First-principles data

Q: What does HSE06 give for BiMg2InO6 (R3, #146)?
A: The enthalpy of formation is -1.78 eV atom⁻¹.

Task: estimate the r²SCAN result for Ba4Ti2Nb10O17F2 (I4/mmm, #139).
Answer: enthalpy of formation -2.76 eV atom⁻¹

Task: estimate the r²SCAN result for Ag2Te3O8 (P21/c, #14).
Answer: enthalpy of formation -0.81 eV atom⁻¹

Task: estimate the r²SCAN+rVV10 result for HgGaS2Cl (P21, #4).
Answer: enthalpy of formation -0.74 eV atom⁻¹

Q: What does r²SCAN+U give for KFeGe2SiO8 (P-1, #2)?
A: The enthalpy of formation is -2.18 eV atom⁻¹.

Task: estimate the r²SCAN result for Ba3HfO4(O2) (P2/m, #10).
Answer: enthalpy of formation -2.96 eV atom⁻¹

Task: estimate the r²SCAN result for MgZnF4 (Cmcm).
Answer: enthalpy of formation -3.09 eV atom⁻¹

Task: estimate the r²SCAN result for Pd6Au3H (Pmmn, #59).
Answer: enthalpy of formation -0.04 eV atom⁻¹

Q: What does r²SCAN give for Se8S (C2, #5)?
A: The enthalpy of formation is 0.01 eV atom⁻¹.

Q: What does r²SCAN give for Na5ErMo4O16 (I41/a, #88)?
A: The enthalpy of formation is -2.42 eV atom⁻¹.

Q: What does r²SCAN+rVV10 give for cesium oxide (Fd-3m, #227)?
A: The enthalpy of formation is -1.19 eV atom⁻¹.
Experimentally, Cs2O (R-3m) has a formation enthalpy of -345.9 kJ/mol (298 K, thermochemical tables).

Q: What does HSE06 give for palladium(II) selenide (P42/mmc, #131)?
A: The enthalpy of formation is -0.49 eV atom⁻¹.

Q: What does r²SCAN give for GaAlO3 (R32, #155)?
A: The enthalpy of formation is -2.68 eV atom⁻¹.

Q: What does HSE06 give for Li23N8H (P3m1, #156)?
A: The enthalpy of formation is -0.38 eV atom⁻¹.

Task: estimate the r²SCAN+rVV10 result for Sc9Bi5O5 (C2/m, #12).
Answer: enthalpy of formation -2.14 eV atom⁻¹

Q: What does r²SCAN give for Ga4GeAs3 (P-43m, #215)?
A: The enthalpy of formation is -0.27 eV atom⁻¹.

Q: What does r²SCAN+U+rVV10 give for Fe9Si12B3O40NH8 (P1, #1)?
A: The enthalpy of formation is -2.27 eV atom⁻¹.

Task: estimate the r²SCAN result for Hf11Nb5N16 (I4mm, #107) (spin-paired calculation).
Answer: enthalpy of formation -1.70 eV atom⁻¹

Task: estimate the r²SCAN result for Hf3Te2 (I4/mmm, #139).
Answer: enthalpy of formation -0.70 eV atom⁻¹

Q: What does r²SCAN give for half-Heusler MnIrSn?
A: The enthalpy of formation is -0.33 eV atom⁻¹.

Task: estimate the r²SCAN result for Sc3Ta2Pb2B8 (P-6m2, #187).
Answer: enthalpy of formation -0.75 eV atom⁻¹

Q: What does r²SCAN give for Ac5Ni6Rh4B10C5 (I4/mmm, #139)?
A: The enthalpy of formation is -0.46 eV atom⁻¹.

Q: What does r²SCAN give for SmMgGe (P4/nmm)?
A: The enthalpy of formation is -0.69 eV atom⁻¹.

Q: What does r²SCAN+rVV10 give for AgCu9Be5Si5Te20 (I-4, #82)?
A: The enthalpy of formation is -0.19 eV atom⁻¹.

Q: What does r²SCAN+rVV10 give for PbNbO3F (P21/c, #14)?
A: The enthalpy of formation is -2.62 eV atom⁻¹.

Q: What does r²SCAN give for MgZr4 (I4/m, #87)?
A: The enthalpy of formation is 0.06 eV atom⁻¹.

Q: What does r²SCAN+rVV10 give for type-II clathrate germanium?
A: The enthalpy of formation is 0.07 eV atom⁻¹.

Task: estimate the r²SCAN+rVV10 result for Bi6Hf9Te16 (P-3).
Answer: enthalpy of formation -0.73 eV atom⁻¹

Task: estimate the r²SCAN result for hexagonal lanthanum oxysulfide.
Answer: enthalpy of formation -3.46 eV atom⁻¹
Measurements on it find a formation enthalpy of -1724 kJ/mol (powder, average of compiled experimental values).

Task: estimate the r²SCAN result for WC-type tantalum carbide.
Answer: enthalpy of formation -0.26 eV atom⁻¹
In the lab, TaC (Fm-3m) shows a formation enthalpy of -35 kcal/mol, or -0.759 eV/atom (298 K).

Task: estimate the r²SCAN result for Mo2SiSe4S2 (Pc, #7).
Answer: enthalpy of formation -0.73 eV atom⁻¹

Task: estimate the r²SCAN result for ZrTc2 (Fd-3m, #227).
Answer: enthalpy of formation -0.33 eV atom⁻¹